Calculated properties

monoclinic Br₄Cl₂RuTl₂ (C2/m), (010) biaxial strain, ε_∥ = -2.25%, ε_⊥ = 0 | HSE06 | magnetic moment per atom: 0.22 μB/atom
orthorhombic C₈O₄Te₂ (Pnnm), (001) biaxial strain, ε_∥ = +3%, ε_⊥ = 0 | rVV10 | lowest optical-branch frequency at the BZ center (negative for an imaginary mode): 23.11 cm^-1
orthorhombic ordered K₀.₂₅Na₀.₇₅I (Cmmm) | LDA | average volume per atom: 33.0 Å3/atom
monoclinic MnSe₅Ta (P2₁/m), +1.5% [010] uniaxial strain | rVV10 (remark: not the ground state) | a-axis length: 9.205 angstrom | b: 3.630 angstrom | c-axis length: 10.51 angstrom | theoretical density: 6.598 g/cm^3 | mean nearest-neighbour distance: 2.552 angstrom | shortest Se nearest-neighbour distance: 2.489 angstrom
gurimite (barium orthovanadate), (0001) biaxial strain, ε = +2% | r²SCANh | computed E_gap: 5.13 eV [observed: unstrained Ba3V2O8 (R-3m): band gap = 3.57 eV (powder, UV-vis diffuse reflectance)]
monoclinic CrNa₂ScSe₄ (P2/m), spin-parallel state | PBEsol | magnetic moment per atom: 0.37 μB/atom
WMo3P6Sb2 (Cm) | PBEsol | computed E_gap: 0.00 eV
Ir2Ni4Al2C (P4/mmm) | MACE-MPA-0 (machine-learned potential) | C44: 93.63 GPa | Poisson's ratio from the Hill-averaged bulk and shear moduli: 0.332 | longitudinal wave velocity of the polycrystalline aggregate: 5.498 km/s | speed of sound (shear waves, polycrystal): 2.761 km/s | Debye temperature from elastic constants: 404.7 K
triclinic C₂₆H₈Br₂F₁₄N₂O₄ (P1̄) | HSE06+D3(BJ) | computed min. direct gap: 2.531 eV | Voigt–Reuss–Hill shear modulus: 2.68 GPa | Young's modulus (Voigt–Reuss–Hill average): 7.30 GPa | Poisson's ratio from the Hill-averaged bulk and shear moduli: 0.361
trigonal BiCdKNaSbZn (P3m1) | PBEsol | average volume per atom: 29.1 Å3/atom
monoclinic AgSr₂Tl (P2₁/m) | PBEsol | compression modulus: 24 GPa
monoclinic CdGeI₄ (C2/m) | rev-vdW-DF2 | compression modulus: 17 GPa
hexagonal HfSiV (P6̄2m) | PBEsol | magnetic moment per atom: 0.15 μB/atom
monoclinic nickel monosilicide (C2) | LAK (remark: doubtful: it includes the strain energy of another functional's geometry) | ΔH_f: -0.11 eV atom⁻¹ [observed: NiSi (Pnma): formation enthalpy = -86.3 kJ/mol]
U2N2Se (P-3m1) | MACE-MPA-0 (machine-learned potential) (remark: without LO-TO splitting) | highest phonon wavenumber at q = 0 (without LO–TO splitting): 377 cm^-1
orthorhombic chromium monoboride, applied [001]–[010] shear of +4.5% | AM05 | density of electronic states g(E) within roughly 0.2 eV on either side of the Fermi level: 0.670 states/eV per atom | mean carrier speed at the Fermi energy: 3.399 10⁵ m/s | elastic strain energy: 12.51 meV/atom | shear stress σ_s: 10.88 GPa
cubic Ni₇W (Fm3̄m), +1.6% [111] uniaxial strain | LDA (remark: doubtful) | magnetic moment per atom: 0.00 μB/atom
cubic trinickel silicide (Pm3̄m), (110) biaxial strain, ε = +1% | PBEsol | computed E_gap: 0.00 eV [observed: unstrained Ni3Si (Pm-3m): band gap = 0 eV (metallic, no gap)]
rhombohedral BrPPbSr (R3m) | rev-vdW-DF2 | average volume per atom: 30.8 Å3/atom
ordered GeSe₀.₅Te₀.₅, free-standing 2D crystal, -1.5% uniaxial strain along the shortest lattice vector | PBEsol (remark: doubtful) | electron affinity χ: 3.58 eV
rhombohedral Bi₂O₆PtSn (R3) | r2SCAN | ΔH_f: -1.00 eV atom⁻¹
trigonal CdCuO₄Zn₂ (P3m1) | PBEsol (remark: doubtful) | average volume per atom: 12.7 Å3/atom
hexagonal CaGeZn (P6₃/mmc) | HSE06 | average volume per atom: 22.0 Å3/atom
tetragonal AsLiMn (P4/nmm) | HSE06 (remark: not the ground state; doubtful: it includes the strain energy of another functional's geometry) | ΔH_f: -0.25 eV atom⁻¹
Mn2Fe5Co3 (P2/m) | r2SCAN | magnetic moment per atom: 2.37 μB/atom
MnTiF6 (P-1) | HSEsol | average volume per atom: 15.0 Å3/atom
Mo3Ru4Zn (R-3m) | PET-OMat-S (machine-learned potential) | ΔH_f: 0.11 eV atom⁻¹
tetragonal LiNi₅P (P4/mmm), +4.5% [110] uniaxial strain | r2SCAN | mean transverse normal strain: -1.520 %
hexagonal lanthanum fluoride selenide (P6₃/mmc) | HSE06@PBE | computed E_gap: 2.81 eV [observed: band gap = 2.81 eV (powder, diffuse reflectance)]
cubic Cl₆NbRb₂ (Fm3̄m), at the lattice parameters of Rb₂NbBr₆ | AM05 | density of electronic states g(E) within roughly 0.2 eV on either side of the Fermi level: 1.406 states/eV per atom | Voigt–Reuss–Hill shear modulus: 2.73 GPa | Young's modulus (Voigt–Reuss–Hill average): 6.62 GPa | C11: 7.52 GPa | C12: 1.98 GPa | C44: 2.71 GPa
tetragonal CdCr₂O₈Sr (I4̄m2) | r2SCAN (remark: doubtful) | CBM effective mass: 4.44 m_e
Cd4ZnSeTe4 (I-4m2) | PET-OMAD-S (machine-learned potential) | lowest optical-branch frequency at the BZ center (negative for an imaginary mode): 30.09 cm^-1